{"compound": "Ag2Cu2AlInGa2Se4Te4", "space_group": "C2", "system": "+1% biaxial strain in the (100) plane", "method": "CHGNet 0.3.0 (machine-learned potential)", "energy difference ΔE with respect to the unstrained lattice [meV/atom]": 0.403, "avg. in-plane stress (+ = tension) [GPa]": 0.261}
{"compound": "Ce-Zn-In compound CeZnIn", "space_group": "No. 194", "system": "+2.25% biaxial strain in the (11-20) plane, other dimensions held", "method": "hybrid DFT (HSE06)", "theoretical band gap [eV]": 0.00}
{"compound": "HfTiAu2", "space_group": "C2/m", "method": "hybrid DFT (HSE06)", "theoretical band gap [eV]": 0.00}
{"compound": "niobium zirconium vanadium sulfide (NbZrVS6)", "space_group": "No. 156", "method": "rev-vdW-DF2", "ΔHf [eV per atom]": -1.25}
{"compound": "barium chromium oxide (Ba3Cr2O8)", "space_group": "No. 166", "system": "+2.25% biaxial strain in the (10-10) plane", "method": "DFT (r2SCAN)", "remark": "doubtful: the cells may differ in a second way, such as a distortion that only some of them made, so their differences needn't come from the stated change", "maximum atom-resolved spin moment [μ_B]": 0.752, "energy difference ΔE with respect to the unstrained lattice [meV/atom]": -0.056}
{"compound": "Mn4SiC2As", "space_group": "No. 187", "method": "DFT-PBEsol", "remark": "not the ground state", "density of electronic states g(E) within roughly 0.2 eV on either side of the Fermi level [states/eV per atom]": 0.651, "near-EF spin polarization [%]": -11.80, "maximum atom-resolved spin moment [μ_B]": 1.781, "magnetocrystalline anisotropy energy (MAE, easy axis positive) [meV/atom]": -0.006, "MCA energy density (+ easy axis, − easy plane) [MJ/m³]": -0.094, "atomic orbital magnetic moment (most magnetic element) [μ_B]": 0.002}
{"compound": "silver zinc indium selenide (AgZnInSe3)", "space_group": "No. 8", "method": "MACE-MPA-0+D3(BJ) (machine-learned potential)", "ΔHf [eV per atom]": -0.47}
{"compound": "Ba2MnS3", "space_group": "Pnma", "method": "r²SCAN+rVV10", "remark": "not the ground state", "theoretical band gap [eV]": 1.31}
{"compound": "C16H10ZnN4O2", "space_group": "P-1", "system": "-2.4% uniaxial strain along [100]", "method": "HSE06+D3", "longest H bond length in the first coordination shell [Å]": 1.086, "mean ε_trans [%]": 1.015}
{"compound": "MgZnAsH", "space_group": "No. 166", "method": "DFT (r2SCAN)", "mean atomic volume [Å³/atom]": 15.4}
{"compound": "UPd5Al2", "space_group": "I4/mmm", "system": "+2.25% biaxial strain in the (110) plane", "method": "hybrid DFT (HSE06)", "density of electronic states g(E) within roughly 0.2 eV on either side of the Fermi level [states/eV per atom]": 0.227, "near-EF spin polarization [%]": 4.58}
{"compound": "Na2FeC5N6H4O3", "space_group": "No. 58", "system": "-2% biaxial strain in the (001) plane", "experimental value": "unstrained Na2FeC5N6H4O3 (Pnnm): optical gap = 2.5 eV (single crystal, along c, 100 K, polarized absorption)", "method": "DFT (LDA)", "theoretical band gap [eV]": 2.30}
{"compound": "Sr2RhZnN", "space_group": "P4/mmm", "method": "HSEsol", "mean atomic volume [Å³/atom]": 21.4}
{"compound": "Co-Ag compound Co2Ag", "space_group": "No. 139", "method": "DFT-PBEsol", "density of electronic states g(E) within roughly 0.2 eV on either side of the Fermi level [states/eV per atom]": 0.802, "mean Fermi speed [10⁵ m/s]": 3.683, "near-EF spin polarization [%]": -62.22, "G_Hill [GPa]": 71.38, "polycrystalline Young's modulus (Hill) [GPa]": 187.7, "elastic constant C11 [GPa]": 274.0}
{"compound": "Mg-Y compound Mg2Y3", "space_group": "No. 123", "system": "at 6 GPa", "method": "DFT (r2SCAN)", "remark": "doubtful", "refractive index at 589 nm": 2.978, "refractive index at 193 nm": 1.185}
{"compound": "ZrSi", "space_group": "Cmmm", "system": "on the lattice of NbSi", "method": "DFT-PBEsol", "density of electronic states g(E) within roughly 0.2 eV on either side of the Fermi level [states/eV per atom]": 0.480, "mean Fermi speed [10⁵ m/s]": 5.119}
{"compound": "YCuS2", "space_group": "Pnma", "method": "hybrid DFT (HSE06)", "ΔHf [eV per atom]": -1.62}
{"compound": "Cd2Zn4S2TeSe3", "space_group": "No. 8", "system": "-1% uniaxial strain along [001]", "method": "DFT-PBEsol", "harmonic average of the effective mass of holes over crystal directions [m_e]": 0.232, "energy difference ΔE with respect to the unstrained lattice [meV/atom]": 0.530, "σ (uniaxial, tension positive) [GPa]": -0.649}
{"compound": "Ge10SiC", "space_group": "Cm", "system": "at 2 GPa", "method": "PET-OMAD-S (machine-learned potential)", "mean atomic volume [Å³/atom]": 19.9}
{"compound": "technetium platinum oxide (TcPt3O6)", "space_group": "No. 65", "system": "-3% biaxial strain in the (010) plane", "method": "DFT-PBEsol", "density of electronic states g(E) within roughly 0.2 eV on either side of the Fermi level [states/eV per atom]": 0.496, "energy difference ΔE with respect to the unstrained lattice [meV/atom]": 19.97, "avg. in-plane stress (+ = tension) [GPa]": -8.945}
{"compound": "hafnium niobium selenide (HfNbSe4)", "space_group": "No. 164", "method": "vdW-DF3-opt2", "ΔHf [eV per atom]": -1.09}
{"compound": "magnesium beryllium manganese telluride (MgBeMn2Te4)", "space_group": "No. 160", "method": "hybrid DFT (HSE06)", "remark": "not the ground state", "magnetization M [μB/atom]": 1.25}
{"compound": "tin mercury zinc sulfide (SnHgZn2S4)", "space_group": "No. 121", "system": "-1% biaxial strain in the (001) plane", "method": "DFT (r2SCAN)", "harmonic average of the effective mass of holes over crystal directions [m_e]": 1.499, "energy difference ΔE with respect to the unstrained lattice [meV/atom]": 0.633, "avg. in-plane stress (+ = tension) [GPa]": -0.494}
{"compound": "Ti-Al compound TiAl7", "space_group": "No. 225", "method": "DFT-PBEsol", "ΔHf [eV per atom]": -0.15}